MS2 predicts that ScCu4Cd (F-43m) (on the lattice of ScCu4In) has a near-Fermi-level density of states (DOS, window half-width ≈ 0.2 eV) of 0.489 states/eV per atom.

PBEsol+D3 gives tetragonal Rb2SrSnS4 (rubidium strontium tin sulfide) (I-42m) (remark: without LO-TO splitting) a maximum zone-center phonon frequency (no LO-TO splitting) of 325 1/cm.

PBEsol gives tetragonal LiCaP (lithium calcium phosphide) (P4/nmm) (remark: doubtful) a direction-averaged optical dielectric constant of 8.993, an average lattice thermal conductivity at 300 K of 7.275 W/m·K, a κ_lat ⊥ c at 300 K of 7.854 W/m·K, a lattice thermal conductivity in the c direction at 300 K of 6.117 W/m·K, a direction-averaged lattice contribution to the thermal conductivity at 300 K with every element isotopically pure of 7.531 W/m·K and a mean long-wavelength refractive index of 2.999.

r²SCAN predicts that cubic Gd3GaO (gadolinium gallium oxide) (Pm-3m) (uniaxial [001] strain of -3.6%, laterally clamped) (remark: not the ground state) has a minimum optical phonon frequency ω_min at the Γ point (imaginary modes negative) of 92.47 1/cm.

PBEsol+DMFT gives trigonal BaSr2NiSi2O8 (P-3m1) a calculated electronic band gap of 6.57 eV.

r²SCAN predicts that rhombohedral Mg2Zn3S4Se (R3m) (cell parameters taken from Mg2Cd3S4Se) has a calculated electronic band gap of 1.79 eV.

r²SCAN predicts that triclinic In4AlGaN4Sb2 (P1) (remark: without LO-TO splitting) has a maximum zone-center phonon frequency (no LO-TO splitting) of 712 1/cm.

PBEsol gives delafossite PtCoO2 ([0001], [11-20] shear strain component = +1.5%) an EPC constant λ of 0.075 and an electron MFP at 300 K of 55.30 nm.

BEEF-vdW gives ScTiZr6Cu4 (I4mm) (-2.4% biaxial strain in the (001) plane) a near-Fermi-level density of states (DOS, window half-width ≈ 0.4 eV) of 0.764 states/eV per atom.

HSE06+D3(BJ) predicts that TaS2 (R-3m) (-2.4% uniaxial strain along [1-100]) has a volume per atom of 18.1 Å³/atom. In experiments on unstrained TaS2 (Fmm2), the volume is 35.06 Å³/atom (diffraction).

PBEsol gives rhombohedral LiSiNO (R3m) a Hill-averaged shear modulus G_H of 72.63 GPa, a Young's modulus E in the Hill approximation of 182.3 GPa, a c11 of 349.8 GPa, a c12 of 97.98 GPa and a c13 of 30.42 GPa.

PET-OMat-S (machine-learned potential) predicts that orthorhombic KH2SI (Pmma) has a minimum optical phonon frequency ω_min at the Γ point (imaginary modes negative) of 32.13 1/cm.

HSE06 predicts that monoclinic Al2InGa2As5 (aluminum indium gallium arsenide) (Cm) ((010) biaxial strain, ε_∥ = +2.4%, ε_⊥ = 0) has a mean distance to the closest neighbouring atom of 2.516 angstrom, a minimum first-shell coordination distance d_min of In of 2.630 angstrom and a longest In bond length in the first coordination shell of 2.680 angstrom.

PBEsol+D3(BJ) gives monoclinic Ag3C3N3Te2S (Cm) (remark: doubtful: it includes the strain energy of another functional's geometry) a formation energy of 0.53 eV per atom.

PBEsol gives hexagonal MnNbAl intermetallic (P63/mmc) a c33 of 282.6 GPa, a c44 of 45.21 GPa, a maximum spin magnetic moment on a single atom of 2.397 μ_B, a Poisson's ratio (Hill) of 0.317, an isotropic aggregate V_P of 5.962 km s⁻¹ and a transverse elastic wave velocity in the polycrystal of 3.089 km s⁻¹.

HISS predicts that monoclinic MgLa2TiO6 (magnesium lanthanum titanium oxide) (C2/m) (uniaxial [001] strain of +2.4%, laterally clamped) has a calculated direct band gap of 5.654 eV.

HSE06+BSE gives CH2ClF (P21) (at 2 GPa) an exciton binding energy (lowest direct state) of 2.957 eV, an excitation energy of the lowest-lying bright excitonic state of 6.803 eV and a refractive index at 589 nm including excitonic effects of 1.664.

PBEsol predicts that trigonal SrAu2AgAl2 intermetallic (P-3m1) has an incompressibility of 75 GPa.

PBEsol predicts that tetragonal SrMg2As2 (strontium magnesium arsenide) (I4/mmm) (remark: doubtful) has a direction-averaged optical dielectric constant of 11.12 and a mean long-wavelength refractive index of 3.334.

MACE-MPA-0 (machine-learned potential) gives tetragonal NbAg2Au intermetallic (I4/mmm) (remark: doubtful: it relaxed to a cell whose proportions differ from the given one's by over 8%) a Hill-averaged shear modulus G_H of 37.66 GPa, a Young's modulus E in the Hill approximation of 102.9 GPa, a c11 of 164.4 GPa, a c12 of 123.8 GPa, a c13 of 113.3 GPa and a c33 of 136.5 GPa.

r²SCAN predicts that orthorhombic TaW3Ru2 intermetallic (Cmmm) has a near-Fermi-level density of states (DOS, window half-width ≈ 0.2 eV) of 0.973 states/eV per atom, an intraband plasma frequency ω_p (isotropic average) of 5.888 eV and a ρ_0λ averaged over transport directions of 7.346 10⁻¹⁶ Ω m².

rSCAN gives β-MoGe2 (I4/mmm) (uniaxial strain ε = -3.6% along [100]) a calculated electronic band gap of 0.00 eV. In experiments on unstrained MoGe2 (phase not stated), the band gap is 0 eV (metallic, no gap).

PBEsol gives trigonal YGa4BN6 (P3m1) a minimum optical phonon frequency ω_min at the Γ point (imaginary modes negative) of -202.7 1/cm, a direction-averaged optical dielectric constant of 6.552, a mean long-wavelength refractive index of 2.560 and an optical anisotropy Δn (n_e − n_o) of -0.130.

r²SCAN predicts that monoclinic MgZrSiO5 (Cc) has a minimum optical phonon frequency ω_min at the Γ point (imaginary modes negative) of 100.6 1/cm, a direction-averaged optical dielectric constant of 3.286 and a mean long-wavelength refractive index of 1.813.

HSEsol gives tetragonal YPt3P (yttrium platinum phosphide) (P4mm) (biaxial ε_∥ = -1%, (001) plane) a minimum optical phonon frequency ω_min at the Γ point (imaginary modes negative) of 83.41 1/cm.

r²SCAN predicts that Be3Hg2ZnS6 (P3m1) (-3.6% biaxial strain in the (0001) plane) (remark: without LO-TO splitting) has a maximum zone-center phonon frequency (no LO-TO splitting) of 660 1/cm.

HSE06 gives orthorhombic Ta2O5 (tantalum oxide) (Pmmn) (uniaxial strain ε = -3% along [010]) a calculated direct band gap of 4.668 eV. When unstrained Ta2O5 (Amm2) is measured, the band gap is 4.0 eV (powder, diffuse reflectance).

r²SCAN predicts that rhombohedral BaCaF2 (barium calcium fluoride) (R-3m) (uniaxial strain ε = +0.8% along [11-20]) (remark: without LO-TO splitting) has a maximum zone-center phonon frequency (no LO-TO splitting) of 312 1/cm.

HSE06 predicts that tetragonal Au2ZnSiTe4 (I-4) has a conduction-band effective mass of 0.06 mₑ.

PBEsol gives cubic CaAgRhH6 (calcium silver rhodium hydride) (F-43m) a volume per atom of 9.1 Å³/atom.

PET-OMat-S+D3(BJ) (machine-learned potential) predicts that monoclinic Li2YInSeS3 (Pm) has a Hill-averaged shear modulus G_H of 32.34 GPa, a Young's modulus E in the Hill approximation of 80.59 GPa, a Poisson's ratio (Hill) of 0.246, an isotropic aggregate V_P of 4.781 km s⁻¹, a transverse elastic wave velocity in the polycrystal of 2.774 km s⁻¹ and a Debye temperature (elastic) of 341.1 K.

LDA predicts that In2SbP (P-4m2) has a formation energy of -0.10 eV per atom.